Computed values

Q: What does r2SCAN give for In4BSb5 in No. 8?
A: The lattice constant a is 7.722 Å, the lattice constant b is 22.32 Å and the lattice constant c is 4.421 Å.

Task: estimate the r2SCAN result for Sb incorporated on the Si sublattice in MgCu2SiS2Se2 in No. 42 (1 of 4 replaced).
Answer: lattice constant a 7.877 Å, lattice constant b 7.863 Å, lattice constant c 10.77 Å, mean distance from the doped site to its 4 nearest neighbours 2.585 Å and change in volume per atom 3.359 %

Q: What does r2SCAN give for Hf2TiPd4As4 in P1?
A: The lattice constant a is 3.858 Å, the lattice constant b is 6.493 Å and the lattice constant c is 7.663 Å.

Q: What does PBEsol give for ScFe4Ga4Al4 in No. 139?
A: The lattice constant a is 8.469 Å and the lattice constant c is 4.995 Å.

In experiments on YFeO3 (Pnma), a = 5.576, b = 7.6, c = 5.28 Å (powder XRD, on the paper's own axes) and the density is 5.667 g/cm³ (perovskite, from unit-cell volume).
Task: estimate the PBEsol result for orthorhombic YFO in No. 62.
Answer: lattice constant a 5.542 Å, lattice constant b 7.365 Å, lattice constant c 5.131 Å, density 6.112 g/cm³, mean distance to the nearest neighbour 1.995 Å and shortest distance between two atoms 1.916 Å

Q: What does r2SCAN give for Sc3PdGa2 in No. 123?
A: The lattice constant a is 3.346 Å, the lattice constant c is 9.859 Å, the density is 5.726 g/cm³, the mean distance to the nearest neighbour is 2.875 Å and the shortest distance between two atoms is 2.857 Å.

Task: estimate the PBEsol result for Nb6FeSn in No. 200.
Answer: lattice constant a 5.141 Å

Task: estimate the r2SCAN result for Se substituting for Nb in rhombohedral KNbO3 in R3m (1 in 9).
Answer: lattice constant a 5.695 Å, lattice constant c 7.023 Å, mean distance from the doped site to its 6 nearest neighbours 2.048 Å and change in volume per atom 1.091 %

Task: estimate the HSE06 result for SrHgO2 in No. 166.
Answer: lattice constant a 3.860 Å, lattice constant c 19.15 Å, density 6.457 g/cm³, mean distance to the nearest neighbour 2.115 Å and mean distance from Hg to its 2 nearest neighbours 1.974 Å

Q: What does r2SCAN give for O incorporated on the N sublattice (next to 1 Zr) in Ba2ZrTiN4 in No. 99 (1 of 16 replaced)?
A: The lattice constant a is 4.071 Å, the lattice constant c is 8.218 Å, the mean distance from the doped site to its nearest neighbour is 2.025 Å and the change in volume per atom is -0.595 %.

Task: estimate the r2SCAN result for In2GaPAs2 in No. 1.
Answer: lattice constant a 5.884 Å, lattice constant b 7.226 Å and lattice constant c 8.326 Å

Q: What does r2SCAN give for Lu incorporated on the Sc sublattice (4-fold site) in Sc5Si2Sb in No. 69 (1 of 20 replaced)?
A: The lattice constant a is 10.28 Å, the lattice constant b is 10.29 Å, the lattice constant c is 12.65 Å, the mean distance from the doped site to its 4 nearest neighbours is 2.839 Å and the change in volume per atom is 0.669 %.